r2SCAN gives the (102) face of Cr3Pd13 (I4/mmm, No. 139) (remark: on (102), next to Cr and Pd) an E_ads(dissociated H2S, adjacent fragments, r2SCAN) of -1.92 eV.

r2SCAN gives interstitial phosphorus (P_i) in hexagonal Ti5Si3 a binding energy of a single interstitial P atom of 2.41 eV, a V(host + one P atom) − V(host) of 10.7 Å³ and a change in total cell magnetisation on addition of one phosphorus atom of 0.10 Bohr magnetons.

HSE06+D3 gives Mo3N2 (R-3m) a density ρ of 9.83 g cm⁻³ and a signed distance to the hull of all other phases (positive above) of 11 meV per atom.

As measured, CuZn (Pm-3m) has a formation enthalpy of -23.9 kJ/mol. r2SCAN+rVV10 gives beta-brass (CuZn) (Pm-3m) (no spin) an enthalpy of formation of -0.11 eV/atom.